BeTe (F-43m), +0.8% biaxial strain in the (111) plane by r2SCAN => hole mass (harmonic mean over directions) 0.300 m_e, energy relative to the unstrained cell 1.280 meV/atom, mean in-plane stress, positive in tension 1.117 GPa
Hf8Pt (I4/mmm) by PBEsol => volume 20.2 Å³/atom
La2Ni3 (Cmce), +1% axial strain in the [001] direction by r2SCAN => lattice constant a 4.960 Å, lattice constant b 9.502 Å, lattice constant c 8.040 Å, density 7.957 g/cm³, mean distance to the nearest neighbour 2.653 Å, shortest distance from Ni to its first shell of neighbours 2.480 Å; vs observed: La2Ni3 (Cmce): a = 5.114, b = 9.732, c = 7.907 Å (diffraction, on the paper's own axes)
ordered Pb3Ge2Se2Te0.5S2.5 (Pm) by r2SCAN => volume 26.5 Å³/atom
ZrMo2SnSe8 (P2/m), P = 4 GPa by v2-sregTM => density of states within about 0.4 eV of the Fermi level 0.402 states/eV per atom
Sr2Zr3O8 (C2/m) by HSE06 => theoretical band gap 5.57 eV
C3H3IO2 (Cmce), P = 2 GPa by HSE06+D3(BJ) => theoretical smallest direct gap 3.372 eV, hole mass (harmonic mean over directions) 2.631 m_e
MgLa3Ru (Pm-3m) by MS1 => volume 33.6 Å³/atom
ordered Mg2Si0.5Ge0.5O4 (F-43m), under biaxial strain of +0.75% in the (001) plane by PBEsol => volume 9.8 Å³/atom
bismuth selenoiodide (P21/m) by LDA => median energy of the optical transitions 3.275 eV
BaPbHgO2Cl2 (Cm) by r2SCAN => elastic Debye temperature 174.4 K
ordered CuSn0.5Ge0.5S3 (R3) by r2SCAN+D3(BJ) => density 4.338 g/cm³, mean distance to the nearest neighbour 2.236 Å, lattice constant a 6.093 Å, lattice constant c 18.25 Å, mean distance from the Cu site to its 3 nearest neighbours 2.175 Å
ordered Sn0.75Ge0.25Se (R3m), -0.5% axial strain in the [0001] direction by LDA => volume 25.1 Å³/atom
orthorhombic silver aluminate, +0.5% axial strain in the [010] direction by r2SCAN => onset of strong absorption (10 per μm) 4.127 eV, reflectance at 589 nm 11.40 %, refractive index at 589 nm 2.013, extinction coefficient at 589 nm 0.104, refractive index at 193 nm 2.082, extinction coefficient at 193 nm 0.539
VAu2 (Immm) by HISS (remark: not the ground state) => theoretical band gap 0.00 eV
B1 indium arsenide, P = 3 GPa by r2SCAN => lattice constant a 5.615 Å, density 7.120 g/cm³, mean distance to the nearest neighbour 2.807 Å, shortest distance from As to its first shell of neighbours 2.807 Å, longest distance from As to its first shell of neighbours 2.807 Å, change in volume -3.730 %; vs observed: InAs (zincblende, F-43m) at ambient pressure: density = 5.667 g/cm³
Ta3W3Cr2 (Immm) by r2SCAN => volume 15.6 Å³/atom
C18H4I4N4S4 (P-1) by SCAN0 => theoretical smallest direct gap 3.111 eV
TiVO4 (Pmc21), +1.5% biaxial strain in the (001) plane, other dimensions held by PBEsol+U => theoretical band gap 0.00 eV
YTa4Mn5 (P4/mmm), at the lattice parameters of YHf4Mn5 by PBEsol => net moment 0.14 μB/atom
CaK2Se2 (P-3m1), under biaxial strain of +1.6% in the (10-10) plane by r2SCAN => mean electron mass 0.28 m_e
Cs3Rb2CuBiSb (R3m) by revTPSS (remark: doubtful) => hole mass (harmonic mean over directions) 1.107 m_e
RbLiHgTe2 (I-4m2) by AM05 => elastic Debye temperature 143.2 K
InGaO3 (P61), -3% axial strain in the [0001] direction by HSEsol => theoretical band gap 3.55 eV; vs observed: unstrained InGaO3 (β-Ga2O3 type, C2/m): band gap = 3.3 eV (approximate)
copper germanium selenide (Cmc21), under biaxial strain of -1.5% in the (010) plane by N12-SX => theoretical smallest direct gap 0.952 eV; vs observed: unstrained Cu2GeSe3 (Imm2): band gap = 0.78 eV (direct)
C7Cl5N (Pc) by HSE06+D3 => density 1.786 g/cm³, mean distance to the nearest neighbour 1.458 Å, lattice constant a 3.970 Å, lattice constant b 7.905 Å, lattice constant c 16.66 Å, β of the conventional cell 101.6 °
Co3Ga (Fm-3m) by PBEsol => energy of formation -0.11 eV/atom
Si3GeC4 (Cm), Cm order with 42% unlike pairs by PBEsol => energy of formation -0.10 eV/atom
NiCuAl2 (Imm2), +3% biaxial strain in the (001) plane by PBEsol => volume 13.1 Å³/atom
Cd3S2Te (Cc) by PBEsol (remark: doubtful: it relaxed to a cell whose proportions differ from the given one's by over 8%) => theoretical band gap 0.66 eV
cesium uranyl chloride (C2/m), under biaxial strain of +0.75% in the (001) plane by r2SCAN+D4 => energy relative to the unstrained cell 0.252 meV/atom, mean in-plane stress, positive in tension 0.180 GPa
CsRb2MnO4 (I-4) by PET-OMat-S (machine-learned potential) (remark: without LO-TO splitting) => top optical phonon 723 cm-1